Q: What does DFT-HSE06 give for chalcopyrite CuFeS2?
A: The calculated electronic band gap is 1.58 eV.
As measured, it has a band gap of 0.53 eV.

Task: estimate the DFT-HSE06 result for Th3Ga2S2 (space group R-3m, no. 166).
Answer: calculated electronic band gap 0.00 eV

Q: What does r2SCAN+rVV10 give for 2H-NbS2?
A: The calculated electronic band gap is 0.15 eV.
Measurements on it find a band gap of 0 eV (2H, a metal, no gap).

Task: estimate the r2SCAN+rVV10 result for wurtz-stannite Ag2CdSiS4.
Answer: calculated electronic band gap 1.50 eV
Experimentally, it has a band gap of 2.56 eV (powder, diffuse reflectance).